Simulation summary

Compound & Symmetry & System & Method & Remark & Result & expt. \\
\hline
BaCaHfZrO6 & I-4, No. 82 & (100) in-plane biaxial strain of +0.5% & PBEsol & - & directionally averaged hole effective mass (harmonic mean) 1.264 mₑ; strain energy E_s 0.591 meV per atom; average of the two in-plane principal stresses (tension taken as positive) 1.651 GPa & - \\
TiHf2NbO8 & P2, No. 3 & uniaxial [010] strain of -1.5% & PBEsol & doubtful: the average over energy may be far from the value at the Fermi level itself, and can even change the other way & near-Fermi-level density of states (DOS, window half-width ≈ 0.4 eV) 0.331 states/eV per atom; degree of spin polarisation around E_F 51.62 % & - \\
WSTe & - & nanosheet, under an in-plane biaxial strain of -0.5% & r²SCAN & doubtful & E_vac − E_CBM 3.1 eV & - \\
hexagonal zinc telluride & P6_3mc, No. 186 & - & LDA & - & computed direct gap E_g,dir 1.322 eV & ZnTe (P63mc): band gap = 2.3 eV (nanostructure, micro-photoluminescence of single nanowires at room temperature) \\